Simulation summary

Zn<sub>3</sub>Cd<sub>3</sub>S<sub>2</sub>Se<sub>4</sub> [P3m1] by GGA-PBEsol → Debye temperature from elastic wave velocities 228.8 K
Lu3C2 [P-3m1], on the lattice of Sc3C2 by GGA-PBEsol → bulk modulus 108 GPa
Al<sub>4</sub>Cu<sub>2</sub>Fe [R-3m], 50% unlike-species pairs, R-3m ordering by PET-OMat-S (machine-learned potential) → formation energy per atom -0.22 eV atom⁻¹
NiSr<sub>2</sub>O<sub>3</sub>I [P4/nmm] by r²SCAN → net magnetic moment μ 0.15 μ_B/atom
Ni<sub>2</sub>CoFe<sub>3</sub> [C2/m] by GGA-PBEsol → average of the 12 shortest interatomic distances from the Ni site 2.478 angstrom
CaMgGe [P-62m], +2.4% uniaxial strain along [0001] by GGA-PBEsol → elastic strain energy 3.501 meV atom⁻¹, uniaxial stress σ (positive in tension) 2.034 GPa
ZrIn<sub>2</sub>Cl<sub>6</sub> [P-31m] by r²SCAN (remark: doubtful) → electron band mass 1.96 m_0
SrPdH6 [R-3m] by MACE-MPA-0+D3(BJ) (machine-learned potential) → G<sub>VRH</sub> 26.20 GPa, VRH Young's modulus 66.05 GPa, C<sub>11</sub> 86.74 GPa, C<sub>12</sub> 26.59 GPa, C<sub>13</sub> 31.26 GPa, C<sub>33</sub> 64.41 GPa
RuAgCsCl<sub>6</sub> [P312] by MACE-MPA-0 (machine-learned potential) → bulk modulus 12 GPa
Cu<sub>3</sub>Mo<sub>4</sub> [Fmmm] by r²SCAN+SOC → electronic DOS in a window of about ±0.2 eV centered on the Fermi energy 0.620 states/eV per atom
Ga<sub>3</sub>Al<sub>3</sub>Ag<sub>8</sub> [Pm], 42% unlike-species pairs, Pm ordering by r²SCAN+D4+SOC (remark: doubtful: it includes the strain energy of another functional's geometry) → formation energy per atom 0.00 eV atom⁻¹
dry ice (CO<sub>2</sub>), uniaxially strained by +1.5% along [110] by PET-OMat-S+D3(BJ) (machine-learned potential) → elastic strain energy 0.057 meV atom⁻¹, uniaxial stress σ (positive in tension) 0.093 GPa
PtSnS<sub>2</sub>Te<sub>2</sub> [P2/m], under biaxial strain of +1.2% in the (001) plane by rev-vdW-DF2 → maximum distance from Pt to its first-shell neighbors 2.718 angstrom, (001) out-of-plane strain -0.755 %
Fe8Rh3Pt2Ni3 [Amm2] by GGA-PBEsol → net magnetic moment μ 1.54 μ_B/atom
Al<sub>2</sub>In [I4/mmm] by r²SCAN → electronic DOS in a window of about ±0.2 eV centered on the Fermi energy 0.398 states/eV per atom, ⟨v<sub>F</sub>⟩ 12.73 10⁵ m/s
cubic BN, [110], [001] shear strain component = +3.6% by GGA-PBEsol → strong-absorption onset (α = 10 μm⁻¹) 8.602 eV, reflectivity at 589 nm 14.01 %, n(589 nm) 2.197, 589 nm extinction coefficient 0.000, n(193 nm) 2.495, 193 nm extinction coefficient 0.000 [expt.: unstrained BN (zincblende, F-43m): refractive index = 2.117 (visible range)]
Pb<sub>6</sub>SSe<sub>2</sub>Te<sub>3</sub> [C2/m] by PET-MAD-S 1.6 (machine-learned potential) → wavenumber of the lowest-lying optical phonon at the Brillouin zone centre (negative if imaginary) 28.33 cm-1
Al<sub>5</sub>Rh<sub>2</sub>Ti [Cm], uniaxially strained by +0.8% along [001] by HSE → computed bandgap energy 0.00 eV
LuGa2Al4P7 [Imm2], at 1 GPa by r²SCAN → computed bandgap energy 1.27 eV
In2Al4PSb5 [P3m1] by PET-MAD-S 1.6 (machine-learned potential) → wavenumber of the lowest-lying optical phonon at the Brillouin zone centre (negative if imaginary) 25.72 cm-1
Al<sub>4</sub>InSb<sub>2</sub>As<sub>3</sub> [I-4m2] by GGA-PBEsol → shear sound speed (polycrystalline) 2.713 km s⁻¹, Debye temperature from elastic wave velocities 302.3 K
SiGeS<sub>4</sub> [I-4], under biaxial strain of -1% in the (100) plane by HSE → computed lowest direct band-gap energy E<sub>dir</sub> 3.897 eV, elastic strain energy 1.176 meV atom⁻¹, average in-plane normal stress (+ tensile, − compressive) -0.712 GPa
Pd<sub>8</sub>Y<sub>3</sub>La<sub>3</sub> [R3] by HSE → atomic volume 22.2 A^3/atom
Cd2HgS2Te [Imm2] by GGA-PBEsol → G<sub>VRH</sub> 15.64 GPa, VRH Young's modulus 42.72 GPa, ν<sub>H</sub> 0.366, polycrystalline P-wave velocity 3.471 km s⁻¹, shear sound speed (polycrystalline) 1.597 km s⁻¹, Debye temperature from elastic wave velocities 176.7 K
FeCaLiO<sub>3</sub> [C2] by r²SCAN → average of the 6 shortest interatomic distances from the Ca site 2.322 angstrom
BaNbSb2 [R-3m] by HISS → computed bandgap energy 0.00 eV
Ba<sub>2</sub>Si<sub>3</sub>O<sub>8</sub> [P2<sub>1</sub>] by TASK → computed bandgap energy 7.30 eV
MgCrO3 [Cmcm] by SevenNet-0 (machine-learned potential) → G<sub>VRH</sub> 21.17 GPa, VRH Young's modulus 59.09 GPa, ν<sub>H</sub> 0.396, polycrystalline P-wave velocity 6.553 km s⁻¹, shear sound speed (polycrystalline) 2.720 km s⁻¹, Debye temperature from elastic wave velocities 376.3 K
BSe [R-3m], under 1 GPa pressure by HSE06+D3 → electron band mass 0.33 m_0
CdHg3Zn4S8 [P3m1] by SevenNet-0 (machine-learned potential) (remark: without LO-TO splitting) → maximum zone-center phonon frequency (no LO-TO splitting) 300 cm-1
UCo2Ge2 [I4/mmm], +2.4% biaxial strain in the (001) plane by r²SCAN (remark: doubtful) → atomic volume 16.4 A^3/atom [expt.: unstrained UCo2Ge2 (I4/mmm): volume = 15.81 Å³/atom (diffraction)]
SnCoNb [P-62m] by r²SCAN (remark: doubtful: the average over energy may be far from the value at the Fermi level itself, and can even change the other way) → electronic DOS in a window of about ±0.2 eV centered on the Fermi energy 0.719 states/eV per atom